Calculated properties

At the DFT-r2SCAN level, the (100) τ-manganese aluminum surface shows an electron work function of 4.10 eV. According to DFT-r2SCAN, CdMgTe<sub>2</sub> [#122] has a V/N of 34.5 Å³ per atom. According to DFT-r2SCAN, the (100) surface of Ca3Ti2O7 [Cmc21] has an ionization energy of 4.63 eV. According to DFT-r2SCAN, KB<sub>4</sub>C<sub>2</sub>N<sub>3</sub> [#38] has a density ρ of 1.81 g/cm3, an E<sub>compound</sub> − E<sub>competing</sub> phases of 9 meV per atom and a cohesive energy of the solid of 6.44 eV/atom. According to DFT-r2SCAN, BiY<sub>4</sub>Sb<sub>3</sub> [#166] has a formation energy per atom of -1.33 eV/atom. At the r2SCAN+rVV10 level, PbSr<sub>3</sub>Se<sub>3</sub>S [#221] shows a shallow-donor binding energy in the hydrogenic effective-mass approximation of 2.1 meV, an orbit radius of a donor electron in the hydrogenic model of 65.8 Å and an effective static dielectric constant seen by a point charge of 49.8. According to DFT-r2SCAN, Hf<sub>2</sub>Sc<sub>6</sub>KN<sub>9</sub> [#164] has a magnetic moment of 0.00 Bohr magnetons per atom. According to r2SCANh, Cu5InSi2Se8 [C2] has a V/N of 21.6 Å³ per atom. According to DFT-HSE06, AlLaCaSiN<sub>4</sub> [#4] has a calculated VBM–CBM gap of 4.29 eV. At the DFT-r2SCAN level, the (001) Ir<sub>2</sub>NaSi<sub>2</sub> surface [#139] (slab: large) shows a ΔE<sub>ads</sub>(OH) at the r²SCAN level of -1.35 eV, a ΔE<sub>ads</sub>(H<sub>2</sub>O) at the r²SCAN level of -0.60 eV and an OH adsorption energy minus H<sub>2</sub>O adsorption energy with the r2SCAN meta-GGA functional of -0.75 eV. According to r2SCAN+rVV10, Ta<sub>2</sub>TiCo<sub>3</sub>Te<sub>6</sub> [#157] has a formation energy per atom of -0.46 eV/atom. According to DFT-HSE06, vanadium(V) oxide (V<sub>2</sub>O<sub>5</sub>) [#85] (element: Li) has an average binding energy of interstitial Li of 3.33 eV, a V<sub>avg</sub> for Li intercalation of 3.33 V, a volume expansion upon Li insertion of 9.7 % and a calculated band gap after filling with lithium of 3.22 eV. According to DFT-r2SCAN, Ta<sub>2</sub>Sr<sub>2</sub>K<sub>2</sub>Cs<sub>3</sub>O<sub>8</sub>F<sub>3</sub> [#12] has a density ρ of 4.22 g/cm3 and a cohesive energy of the solid of 5.35 eV/atom. According to DFT-r2SCAN, the (021) facet of barium zincate (BaZnO<sub>2</sub>) [#63] has a r2SCAN E<sub>ads</sub>(H<sub>2</sub>, molecular) of -0.14 eV. At the a hydrogen-like model (on r2SCAN's band mass) level, a Li-for-Mg substitution in magnesium germanium phosphide (MgGeP<sub>2</sub>) [#33] (remark: a hydrogen-like estimate) shows an acceptor level above the VBM of 0.06 eV and a distance of the deepest charge transition level from the closer band edge of 0.06 eV. According to DFT-r2SCAN, In<sub>2</sub>Mg<sub>6</sub>N [#123] has an energy cost of the most favourable interchange of two atoms of different species of 0.82 eV. According to PBE0, Li47TcO23N [Pm] has a formation energy per atom of -1.67 eV/atom. At the DFT-r2SCAN level, rhenium tetraboride (ReB<sub>4</sub>) [#194] shows a bulk modulus B<sub>0</sub> of 323 GPa. At the DFT-r2SCAN level, a neutral missing Se atom in Y<sub>3</sub>As<sub>2</sub>Se [#71] shows a vacancy-induced change in total magnetic moment of 0.00 Bohr magnetons. According to DFT-HSE06, MoRhYO<sub>6</sub> [#33] has a calculated VBM–CBM gap of 1.97 eV. Measurements on CsH (Fm-3m) find a volume of 32.40 Å³/atom (diffraction). At the r2SCAN+rVV10 level, cesium hydride (CsH) [#221] shows a V/N of 26.7 Å³ per atom. At the r2SCAN+rVV10 level, Cu<sub>2</sub>SiSe<sub>3</sub> [#44] shows a shear modulus of 30 GPa and a tensile modulus of 80 GPa. At the DFT-r2SCAN level, GaScO<sub>3</sub> [#12] shows a high-frequency dielectric constant ε<sub>∞</sub> (r2SCAN) of 3.85. According to DFT-HSE06, strontium tungstate (SrWO<sub>4</sub>) [#14] has a calculated E<sub>g</sub> (direct) of 6.39 eV.